First-principles data

With GGA-PBEsol, we obtain for PbGeSSe in Pmc21 (-0.5% biaxial strain in the (010) plane) (remark: doubtful) an effective mass of electrons of 0.22 m_e.

With GFN1-xTB (tight binding), we obtain for SnSi₅C₆ in P3m1 an effective mass of electrons of 0.84 m_e.

Calculations on WPtS4 in P-6m2 with rev-vdW-DF2 yield a density of electronic states g(E) within roughly 0.2 eV on either side of the Fermi level of 0.506 states/eV per atom.

Calculations on a 2D slab of Ge₂MnTe₄ with LDA yield an E_f of -0.03 eV atom⁻¹.

Calculations on VLiCs₂P₂ in Ibam with GGA-PBE yield an E_f of -0.55 eV atom⁻¹.

With PET-OMAD-S (machine-learned potential), we obtain for AlAgB₄C₄ in P2/m an average volume per atom of 9.4 Å³ per atom.

With PBE+D3(BJ), we obtain for ordered Sn₀.₇₅Ge₀.₂₅Se₂ in P-3m1 (remark: doubtful: the gap is so narrow that the bands may be crossed or inverted) a calculated VBM–CBM gap of 0.10 eV.

With PET-OMat-S (machine-learned potential), we obtain for ilmenite nickel titanate in R-3 (-2.4% [1-100] uniaxial strain) an energy difference ΔE with respect to the unstrained lattice of 4.417 meV per atom and a tension-positive uniaxial stress of -5.626 GPa.

With MEAM (force field), we obtain for Ni₉Fe₂Mn in P4/mmm ((110) biaxial strain, ε = -1.5%) an average volume per atom of 11.1 Å³ per atom.

With MACE-MPA-0 (machine-learned potential), we obtain for Pt₅Ba in P6/mmm ((0001) biaxial strain, ε = -1%) an average volume per atom of 19.7 Å³ per atom.

With rev-vdW-DF2, we obtain for PdPtSi₂ in P2₁/m ((010) biaxial strain, ε = -3%) a density of electronic states g(E) within roughly 0.2 eV on either side of the Fermi level of 0.208 states/eV per atom.

Calculations on Ti₃SrBa₂O₉ in Pm (+2.4% biaxial (001) strain at constant perpendicular cell length) with GGA-PBEsol (remark: doubtful) yield a hole effective mass (harmonic mean over directions) of 1.221 m_e.

Calculations on Sn3Si5 in R3m (-1% biaxial strain in the (0001) plane) with PET-OMat-S (machine-learned potential) yield an average volume per atom of 25.5 Å³ per atom.

Calculations on zinc tin nitride in P3m1 with GGA-PBE yield a theoretical density of 6.301 g/cm3, a nearest-neighbor distance averaged over all atoms of 2.061 angstrom, an a-axis length of 3.416 angstrom, a c of 5.530 angstrom and a mean distance between the zinc site and the 4 closest atoms of 2.068 angstrom.

Calculations on Zr₃C in P6₃22 with r²SCAN (remark: doubtful: it includes the strain energy of another functional's geometry) yield an E_f of -0.48 eV atom⁻¹.

With PET-OMat-S (machine-learned potential), we obtain for CsCd4P3 in R-3m an E_f of -0.19 eV atom⁻¹.

Calculations on Hf3MoC4 in R-3m with GGA-PBEsol yield an a-axis length of 3.204 angstrom, a c of 31.36 angstrom, a theoretical density of 12.14 g/cm3, a nearest-neighbor distance averaged over all atoms of 2.255 angstrom, a shortest Hf nearest-neighbour distance of 2.283 angstrom and a longest Hf–X distance (X = first-shell neighbor) of 2.287 angstrom.

Calculations on Al₂YLaO₆ in Imm2 with r²SCAN yield an average volume per atom of 10.6 Å³ per atom.

Calculations on Rh₃Te₈ in R-3 (-0.75% [1-100] uniaxial strain) with GGA-PBEsol yield a density of electronic states g(E) within roughly 0.4 eV on either side of the Fermi level of 0.338 states/eV per atom, an energy difference ΔE with respect to the unstrained lattice of 0.488 meV per atom and a tension-positive uniaxial stress of -0.819 GPa.

With GGA-PBEsol, we obtain for ZrSnO₃ in Pm-3m an isotropic shear modulus μ (Hill approximation) of 77.33 GPa, an isotropic Young's modulus in the Voigt–Reuss–Hill (VRH) scheme of 201.6 GPa, a C11 of 328.7 GPa, a C12 of 92.02 GPa and a C44 of 57.77 GPa.

Calculations on ordered Hf₀.₅Ti₀.₅Se₂ in Pm with GGA-PBE yield a theoretical density of 6.733 g/cm3 and a nearest-neighbor distance averaged over all atoms of 2.629 angstrom.

Calculations on YAlO₃ in P3m1 with GGA-PBE yield a frequency of the lowest Γ-point optical mode (negative values denote imaginary frequencies) of 130.3 1/cm.

With GGA-PBE, we obtain for YFe6Al6 in Immm an a-axis length of 4.987 angstrom, a b-axis length of 8.504 angstrom and a c of 8.630 angstrom.

Calculations on CuAlCl4 in Cmmm with GGA-PBEsol yield an E_f of -1.13 eV atom⁻¹.

Calculations on a 2D slab of antimony trisulfide (in-plane strain: +2.25%, biaxial) with GGA-PBE yield an ionization energy of 5.57 eV.

Calculations on WNbAsP₃ in Cm (under 8 GPa pressure) with GGA-PBEsol yield an a-axis length of 8.696 angstrom, a b-axis length of 3.158 angstrom, a c of 7.462 angstrom, a theoretical density of 8.266 g/cm3, a nearest-neighbor distance averaged over all atoms of 2.407 angstrom and a shortest W nearest-neighbour distance of 2.447 angstrom.

Calculations on tellurium trioxide in R-3c (under 15 GPa pressure) with PBE+D3(BJ) yield a frequency of the lowest Γ-point optical mode (negative values denote imaginary frequencies) of 168.7 1/cm.

With MS2, we obtain for rhombohedral tungsten disulfide (+1.6% [11-20] uniaxial strain) a calculated direct gap E_g,dir of 1.903 eV. Experimentally, unstrained WS2 (3R, R3m) has a smallest direct gap of 2.06 eV (77 K, A exciton transition energy, exciton binding not added).

With GGA-PBE, we obtain for thallium tetrafluoroaluminate in I4/mcm ((110) biaxial strain, ε = +1.5%) an effective mass of electrons of 0.54 m_e.

With GGA-PBEsol, we obtain for cubic perovskite potassium niobate an average volume per atom of 12.7 Å³ per atom. In experiments on KNbO3 (P4mm), the volume is 12.98 Å³/atom (diffraction).

With EAM (force field), we obtain for AlPtW₆ in Pm-3 an average volume per atom of 16.7 Å³ per atom.

Calculations on SnSi7 in P3m1 with WC yield a density of electronic states g(E) within roughly 0.2 eV on either side of the Fermi level of 0.074 states/eV per atom.